Calculated properties

When InGaAl8As4P6 in Pm is calculated with OFR2, the lowest photon energy hν with α ≥ 10 μm⁻¹ is 2.943 eV, the reflectance R at λ = 589 nm is 30.08 %, the optical constant n at 589 nm is 3.429, the extinction coefficient k at 589 nm is 0.018, the optical constant n at 193 nm is 1.259 and the extinction coefficient k at 193 nm is 2.683. We ran DFT (PBEsol) on monoclinic PdAu2 in C2/m, monoclinic (-3.6% uniaxial strain along [010]) (remark: doubtful) and found that its E_strained − E_unstrained is 3.906 meV per atom. When trigonal ordered Mg0.5Cd0.5S in P3m1, trigonal (+2% biaxial strain in the (10-10) plane) is calculated with PET-OMAD-S (machine-learned potential), the cell volume per atom is 24.0 Å³ per atom. When orthorhombic Fe7Ni in Pmmm, orthorhombic (-1.5% biaxial strain in the (001) plane) is calculated with DFT (LDA), the net magnetic moment μ is 2.16 Bohr magnetons per atom. When orthorhombic NiAl3 in Pmmm, orthorhombic (-1.6% biaxial strain in the (001) plane) is calculated with DFT (r2SCAN), the length of lattice vector a is 2.739 angstrom, the b lattice parameter is 3.569 angstrom, the lattice constant c is 5.578 angstrom, the volumetric mass density is 4.253 g cm⁻³, the avg. NN distance rNN is 2.613 angstrom and the distance from nickel to the closest atom in its first coordination shell is 2.592 angstrom. Measurements on unstrained NiAl3 (Pnma) find a density of 4 g/cm³. We ran r2SCAN+D4 on trigonal SiSe2 in P-3m1, trigonal and found that its cell volume per atom is 21.7 Å³ per atom. Experimentally, SiSe2 (Ibam) has a volume of 28.25 Å³/atom (diffraction). When orthorhombic Ag2CdSnS4 in Ama2, orthorhombic is calculated with DFT (r2SCAN), the cell volume per atom is 24.6 Å³ per atom. We ran DD-r2SCANH on MgPb2ZnTe4 in I-4 and found that its calculated E_gap is 1.46 eV.